Crystal & Symmetry & Case & Functional & Result & lab value \\
\hline
Zn2HfO4 & Imma & - & SevenNet-l3i5+D3(BJ) (machine-learned potential) & bulk modulus 149 GPa & - \\
NbCo & P4/mmm & - & r²SCAN & a-axis length 2.770 angstrom; c-axis lattice parameter 3.606 angstrom; mass per unit volume 9.109 g/cm^3; mean distance to the closest neighbouring atom 2.663 angstrom; mean interatomic distance between cobalt and its 12 nearest neighbouring atoms 2.698 angstrom & - \\
tetragonal Zr2TiCu & No. 123 & +3% biaxial strain in the (100) plane, other dimensions held & TASK & D(E) averaged from about 0.2 eV below to about 0.2 eV above E_F 0.716 states/eV per atom; Fermi-surface average of v_F 2.806 10⁵ m/s & - \\
cubic Pt3Tl & No. 221 & - & r²SCAN+SOC & average volume per atom 17 Å³ per atom & - \\
orthorhombic AgZrZnSn & No. 47 & on the lattice of MgZrZnSn & PBEsol & calculated band gap E_g 0.0 eV & - \\
rhombohedral Al5P4Sb & No. 160 & +1% biaxial strain in the (0001) plane & PET-OMAD-S (machine-learned potential) & κ_l,avg (300 K) 25.24 W/mK; κ_L perpendicular to c at 300 K 32.60 W/mK; κ_l,avg (300 K, no isotope scattering) 25.38 W/mK & - \\
orthorhombic ScGaAl2N4 & No. 65 & -1% biaxial strain in the (100) plane & r²SCAN & maximum first-shell Al–neighbour separation r_max 2.109 angstrom; ε_⊥ (normal to the (100) plane) 0.472 % & - \\
tetragonal Co4NiPtGa6 & No. 139 & at 15 GPa & r²SCAN+SOC & average volume per atom 11 Å³ per atom & - \\
monoclinic Ti6Zn4AlCd & No. 12 & - & PBEsol & formation energy -0.2 eV atom⁻¹ & - \\
tetragonal Ta2RhRu & No. 123 & - & PBEsol & calculated band gap E_g 0.0 eV & - \\
orthorhombic Ca3MgC8 & No. 71 & - & PBEsol & formation energy 0.2 eV atom⁻¹ & - \\
NaAlH4 & Cmcm & - & PET-MAD-S 1.6+D3(BJ) (machine-learned potential) & average volume per atom 13 Å³ per atom & NaAlH4 (I41/a): volume 11.92 Å³/atom (diffraction) \\